Computed values

Experiment gives unstrained W0.5Mo0.5S2 (alloy, P63/mmc) a band gap of 1.4 eV (photoluminescence at ambient conditions). ordered W₀.₅Mo₀.₅S₂ (space group P-6m2, #187) (-1% biaxial strain in the (0001) plane) was studied in GFN1-xTB (tight binding) (remark: doubtful: it relaxed to a cell whose proportions differ from the given one's by over 8%), where its theoretical bandgap energy equals 1.14 eV. Li₈GeO₆ (space group R-3, #148) (+1.6% biaxial strain in the (0001) plane) was studied in DFT-HSE06, where its theoretical bandgap energy equals 5.84 eV. Within optB88-vdW, ordered In₀.₆Ga₀.₄As (space group I-4m2, #119) (-0.5% biaxial strain in the (100) plane) is found to have a theoretical bandgap energy of 0.00 eV. Within HSE06@PBE, Ba₂AlNbO₆ (barium aluminum niobate) (space group P4/mmm, #123) (on the lattice of Pb2AlNbO6) is found to have a theoretical bandgap energy of 2.26 eV. CaIn₂ (space group P6₃/mmc, #194) (+1% biaxial strain in the (10-10) plane) was studied in DFT-PBE, where its theoretical bandgap energy equals 0.00 eV. ordered Mg₀.₆Zn₀.₄O (space group R-3m, #166) (at 8 GPa) was studied in LAK, where its theoretical bandgap energy equals 3.40 eV. As measured, ZnGeN2 (orthorhombic, Pna21) has a band gap of 3.3 eV (direct). ZnGeN₂ (zinc germanium nitride) (space group P3m1, #156) was studied in DFT-HSE06, where its theoretical bandgap energy equals 0.58 eV. Within DFT-PBE, Ga₅InN₆ (space group P2/m, #10) (on the lattice of Sc5InN6) (remark: doubtful: the gap is so narrow that the bands may be crossed or inverted) is found to have a theoretical bandgap energy of 0.12 eV. Within DFT-r2SCAN, a 2D form of LiGaCl₄ (lithium tetrachlorogallate) is found to have a theoretical bandgap energy of 3.87 eV. In the lab, AgCl (phase not stated) shows a band gap of 3.25 eV (indirect, T up to about 10 K). Within RPBE, AgCl (silver chloride) (space group P6₃mc, #186) is found to have a theoretical bandgap energy of 1.41 eV. Within revTPSS, ordered Nb₀.₇₅Ta₀.₂₅O₂ (space group C222, #21) is found to have a theoretical bandgap energy of 0.00 eV. Pb2ZrHfSe6 (space group Cm) was studied in r2SCANh, where its theoretical bandgap energy equals 1.74 eV. HfZrN (space group Cmmm, #65) was studied in DFT-r2SCAN, where its theoretical bandgap energy equals 0.00 eV. In3Al3N5P (space group P3m1) (+1.5% biaxial strain in the (0001) plane, other dimensions held) was studied in r2SCAN0, where its theoretical bandgap energy equals 0.65 eV. ordered Sn₀.₅Si₀.₅O₂ (space group P2, #3) (-2% uniaxial strain along [010]) was studied in mBJ, where its theoretical bandgap energy equals 4.28 eV. Within HSE06@PBE, LiICl₂ (space group R-3m, #166) (at 1.5 GPa) is found to have a theoretical bandgap energy of 2.35 eV. Within DFT (LDA), Y₂HfSiO₇ (space group Cm, #8) (+1% uniaxial strain along [001], other dimensions held) is found to have a theoretical bandgap energy of 4.60 eV. La₃YO₆ (space group Pm, #6) was studied in PBE0@PBE, where its theoretical bandgap energy equals 6.37 eV. RuMo3Si8 (space group Cmmm) (on the lattice of RuCo3Si8) was studied in DFT-PBE, where its theoretical bandgap energy equals 0.00 eV. Al₂CO (aluminum monoxycarbide) (space group P-6m2, #187) (at 3 GPa) was studied in PBE0@PBE, where its theoretical bandgap energy equals 3.73 eV. Within DFT (LDA), ordered In₀.₈Ga₀.₂As₀.₆Sb₀.₄ (space group Cm, #8) (-0.8% biaxial strain in the (010) plane) is found to have a theoretical bandgap energy of 0.00 eV. Within optB86b-vdW, a sheet of WMo2ReSe8 (on the lattice of WMo2ReS8) is found to have a theoretical bandgap energy of 0.00 eV. Within PBE+D3(BJ), ordered As₂S₁.₅Te₁.₅ (space group C2/m, #12) is found to have a theoretical bandgap energy of 0.17 eV. ordered Ta₀.₇₅Nb₀.₂₅NO (space group Cm, #8) (-2% biaxial strain in the (100) plane) was studied in DFT-r2SCAN, where its theoretical bandgap energy equals 2.46 eV.